| Crystal | Symmetry | Functional | Result | experiment |
|---|---|---|---|---|
| copper scandium telluride CuScTe2 | R3m | PBEsol | calculated smallest direct gap 0.887 eV | - |
| Ti6InPb intermetallic | Pm-3 | LDA | formation energy from the elements -0.18 eV atom⁻¹ | - |
| ZrGe2 (zirconium digermanide) | Fddd | HSE06 | mean atomic volume 17.9 Å³/atom | ZrGe2 (Cmcm): volume = 17.78 Å³/atom (diffraction) |
| Zr4SiC2P | P-6m2 | r²SCAN | mean atomic volume 16.0 Å³/atom | - |